Comparing methods with experiment: lattice constant c

ErBi2O4I (P4/mmm): calculated: DFT-PBEsol 9.516 Å | expt.: 9.554 Å (diffraction)
Al4ZrC4 (P-3m1): calculated: DFT-PBE 22.09 Å; DFT-r2SCAN 21.99 Å | expt.: 21.972 Å (X-ray powder diffraction)
Mg2TiO4 (P4122): calculated: DFT-r2SCAN 8.392 Å; DFT (LDA) 8.303 Å; DFT-HSE06 8.389 Å | expt.: 8.416 Å (powder XRD); 8.414 Å (powder diffraction); 8.412 Å (tetragonal)
Ni2TlSe2 (I4/mmm): calculated: DFT-r2SCAN 13.37 Å; DFT-PBEsol 13.16 Å; DFT-PBE 13.5 Å | expt.: 13.41 Å (X-ray diffraction); 13.413 Å (diffraction)
ThCr2Ge2 (I4/mmm): calculated: DFT-PBEsol 10.6 Å | expt.: 10.83 Å (powder X-ray diffraction)
LiCu2P2 (I4/mmm): calculated: DFT-PBE 9.534 Å; DFT-r2SCAN 9.475 Å; DFT-PBEsol 9.441 Å | expt.: 9.55 Å (diffraction)
scheelite ErVO4: calculated: DFT-PBEsol 11.02 Å | expt.: 11.143 Å (X-ray diffraction)
LaPd2Ga3 (P6/mmm): calculated: DFT-r2SCAN 4.305 Å; DFT-PBEsol 4.264 Å | expt.: 4.276 Å (diffraction)
SrAu5 (P6/mmm): calculated: DFT-PBE 4.677 Å; DFT (LDA) 4.537 Å; DFT-r2SCAN 4.635 Å; DFT-PBEsol 4.574 Å | expt.: 4.616 Å (diffraction)
hexagonal WSi2 (P6422): calculated: DFT-PBEsol 6.611 Å; DFT-PBE 6.646 Å; DFT-r2SCAN 6.61 Å | expt.: 6.415 Å (hexagonal C40); 6.414 Å (hexagonal)
Cs3CdH5 (I4/mcm): calculated: DFT-HSE06 12.75 Å; DFT-r2SCAN 12.7 Å | expt.: 12.592 Å
Ag2Cu2O3 (I41/amd): calculated: DFT-r2SCAN 10.72 Å | expt.: 10.687 Å (diffraction); 10.714 Å (single crystal, single-crystal X-ray diffraction)